PBEsol predicts that AlCrMo in I4mm has a calculated band gap of 0.0 eV.
PBEsol predicts that Ga2Te5 (digallium pentatelluride) in I4/m has a calculated widest gap near the Fermi level of 0.780 eV and a calculated gap between filled and empty levels of 0.780 eV. Experimentally, Ga2Te5 (I4/m) has a smallest direct gap of 1.36 eV (film, optical absorption corrected for scattering).
PBE gives Mg16O15N in Im-3m a largest spin moment on one atom of 0.768 μB.
HSE06 predicts that ordered BiSbSe1.5Te1.5 in Cm (remark: doubtful: the step to a band edge, which was taken from another method's bands, may not hold here) has a calculated band gap of 0.0 eV.
LDA predicts that a (001) slab of NaCl-type indium monoarsenide (11.5 Å thick film) has a density of states within about 0.2 eV of the Fermi level of 0.537 states/eV per atom.
rSCAN predicts that Br7Cl2Cs3P2 in Cm (remark: doubtful: it includes the strain energy of another functional's geometry) has an energy of mixing from Cs3P2Cl9 and Cs3P2Br9 in the P-3m1 structure of 3.387 meV/atom.
LDA predicts that a two-dimensional crystal of AlScSe3 in P3m1 (1L nanosheet) has a cleavage energy of 0.3 J/m².
LDA predicts that the (110) surface of Si in C2/m (6.5 Å film, hydrogen-capped) has a calculated smallest direct gap of 2.345 eV. Experimentally, bulk Si (Fd-3m) has a smallest direct gap of 3.5 eV (298 K, at zone centre).
r²SCAN gives neutral interstitial Ga (Ga_i) in AlGa5P6 in Pm (vs. pure elements, 24 atoms/cell) (remark: doubtful: it includes the strain energy of another functional's geometry) a formation energy of 4.4 eV.
PBEsol predicts that a (11-20) slab of ordered Ga0.5Al0.5P in P3m1 (9.6 Å thick film) has a surface energy of 0.8 J/m².
HSE06@PBE gives a (110) slab of diamond (carbon) (13.8 Å film with H-terminated surfaces) a calculated smallest direct gap of 2.719 eV. Experiment gives bulk C (Fd-3m) a smallest direct gap of 7.3 eV (ultraviolet reflectance with Kramers-Kronig analysis).
PBEsol predicts that a (11-20) slab of ordered PbS0.5Se0.5 in P3m1 (7.6 Å thick film) has a surface energy of 0.1 J/m².
PBEsol predicts that As2EuIn2 in P6_3/mmc has a largest spin moment on one atom of 6.767 μB.
SevenNet-l3i5+D3(BJ) (machine-learned potential) gives a (100) slab of ordered In0.5Ga0.5P0.5As0.5 in Pmn2_1 (8.3 Å thick film) a surface energy of 0.8 J/m².
HSE06@PBE gives a (010) slab of Mg3SSe5Zn3 in Cm (12.3 Å thick film) a calculated smallest direct gap of 3.038 eV.
MACE-MPA-0 (machine-learned potential) predicts that a P dopant on a Ge site (P_Ge) in ordered Sn0.5Ge0.5 in P-3m1 (1 in every 18 substituted) has a substitution energy of 0.3 eV.
PBE gives an As dopant on a Te site (As_Te) (site 3 of 6) in a sheet of Bi3SbTe6 (1 in every 12 substituted) a substitution energy of 1.3 eV.
PBE gives a (10-10) slab of C3NbTa2 in P-3m1 (5.5 Å thick film) a mean distance to the nearest neighbour of 2.049 Å, a distance between the film's outermost nuclei of 4.319 Å and a shortest distance between two atoms of 2.015 Å.
PBE predicts that a (100) slab of ordered NiGe0.5Si0.5 in Pmn2_1 (10.2 Å thick film) has a work function of 4.7 eV.
PBE predicts that CuInTe2 (copper indium ditelluride) in C2/m has a formation energy of -0.1 eV per atom. Experimentally, CuInTe2 (I-42d) has a formation enthalpy of -107.1 kJ/mol.
MACE-MPA-0+D3(BJ) (machine-learned potential) gives Co2Si-type distrontium germanide a formation energy of -0.6 eV per atom.
GFN1-xTB (tight binding) predicts that ordered Si0.125Ge0.875 in P-43m has a volume of 24 Å³ per atom.
PBE predicts that a (010) slab of Cd2SnO4 (dicadmium stannate) in Pbam (10.1 Å thick film) has an ionization energy of 5.9 eV.
PBE gives a two-dimensional crystal of SnS2 (stannic sulfide) an ionization energy of 7.0 eV.
LDA gives a neutral Au-site vacancy (V_Au) (2-fold site) in Au2P2Pb in Cmcm (vs. pure elements, 30 atoms/cell) (remark: doubtful: it includes the strain energy of another functional's geometry) a formation energy of 1.1 eV.
PBE+D3(BJ) gives an In dopant on a Si site (In_Si) (site 2 of 2) in ordered Sn0.5GeSi1.5N4 in C2 (1 in every 6 substituted) (remark: doubtful: it includes the strain energy of another functional's geometry) a substitution energy of 4.5 eV.
PBEsol predicts that a (010) slab of ordered In0.4Ga0.4Al0.2P in Cm (7.9 Å thick film) has an electron affinity of 4.2 eV.
PBE gives Sn in Ia-3 a volume of 34 Å³ per atom. Experiment gives Sn (I41/amd) a volume of 27.06 Å³/atom (298 K, diffraction).
LDA gives CdCoTe2 in R3m (remark: not the ground state) a volume of 27 Å³ per atom.
PBE gives GeHfO6Zn2 in R3 a formation energy of -2.1 eV per atom.
PBEsol gives Al6As2PSb3 in Pmm2 a hole mass (harmonic mean over directions) of 0.282 m_e, a shear modulus (Hill average) of 34.06 GPa, a Young's modulus (Hill average) of 86.58 GPa, a highest zone-centre vibration of the computed cell of 401.4 cm⁻¹, an energy of mixing from Al2AsSb and Al2PSb in the Pmm2 structure of 0.526 meV/atom and a Poisson's ratio (Hill average) of 0.271.
LDA predicts that a (101) slab of tetragonal barium iron arsenide in I4/mmm (11.4 Å thick film) (remark: doubtful) has a density of states within about 0.2 eV of the Fermi level of 1.211 states/eV per atom.